[PET-MAD-S 1.6 (machine-learned potential)] Ta5Nb (Pmmm): formation energy per atom = 0.16 eV/atom
[PBEsol] HfPdSiP (P4/nmm): formation energy per atom = -0.76 eV/atom
[LDA] CrFe3O6 (R3): formation energy per atom = -1.89 eV/atom
[SevenNet-0 (machine-learned potential)] ScBAs2 (Amm2): formation energy per atom = -0.31 eV/atom
[PBE] Li18Ga5Si3 (P3m1): formation energy per atom = -0.24 eV/atom
[PBEsol] AuCu2Cl3 (Cmc21): formation energy per atom = -0.28 eV/atom
[RPBE] MnFePt (Fmm2) (remark: doubtful: it includes the strain energy of another functional's geometry): formation energy per atom = -0.12 eV/atom
[PET-OMAD-S (machine-learned potential)] Sc4AlN5 (C2/m): formation energy per atom = -1.90 eV/atom
[r²SCAN] Ru2NiSi6 (Immm) (remark: doubtful: it includes the strain energy of another functional's geometry): formation energy per atom = -0.37 eV/atom
[r²SCAN] Li8WO6 (R-3) (remark: doubtful: it includes the strain energy of another functional's geometry): formation energy per atom = -1.98 eV/atom
[PBE] Ti3AlGe2 (P63/mmc): formation energy per atom = -0.29 eV/atom
[PW91] Mn3InC (Pm-3m), spins ferromagnetic (remark: doubtful: it includes the strain energy of another functional's geometry): formation energy per atom = 0.02 eV/atom
[r²SCAN] MoCrSi2 (P21) (remark: doubtful: it includes the strain energy of another functional's geometry): formation energy per atom = -0.17 eV/atom
[r²SCAN] WC-type vanadium mononitride (P-6m2) (remark: doubtful: it includes the strain energy of another functional's geometry): formation energy per atom = -1.37 eV/atom [observed: VN (B1, Fm-3m): formation enthalpy = -217.3 kJ/mol]
[SCAN] Bi3SbS6 (R3m) (remark: doubtful: it includes the strain energy of another functional's geometry): formation energy per atom = -0.27 eV/atom
[AM05] Ru2Co2NiSi10 (Cm) (remark: doubtful: it includes the strain energy of another functional's geometry): formation energy per atom = -0.51 eV/atom
[PBE] AgNaF2 (R-3m) (remark: doubtful: it includes the strain energy of another functional's geometry): formation energy per atom = -1.85 eV/atom
[PBE] BaCa3O4 (C2/m): formation energy per atom = -2.75 eV/atom
[r²SCAN] GeZr2O6 (C222) (remark: doubtful: it includes the strain energy of another functional's geometry): formation energy per atom = -2.86 eV/atom
[MACE-MPA-0 (machine-learned potential)] W2S3Se (P3m1) (remark: doubtful: it includes the strain energy of another functional's geometry): formation energy per atom = -0.72 eV/atom
[PBE] MnRuCo2Sn2 (P-3m1): formation energy per atom = -0.04 eV/atom
[PET-OMAD-S (machine-learned potential)] copper monoselenide (F-43m) (remark: doubtful: it includes the strain energy of another functional's geometry): formation energy per atom = -0.10 eV/atom [observed: CuSe (P63/mmc): formation enthalpy = -33.5 kJ/mol (powder, 298.15 K, EMF)]
[optB88-vdW] Sn3AlN (Pm-3m) (remark: doubtful: it includes the strain energy of another functional's geometry): formation energy per atom = 0.47 eV/atom
[SCAN] C15 CaIr2 (remark: doubtful: it includes the strain energy of another functional's geometry): formation energy per atom = -0.52 eV/atom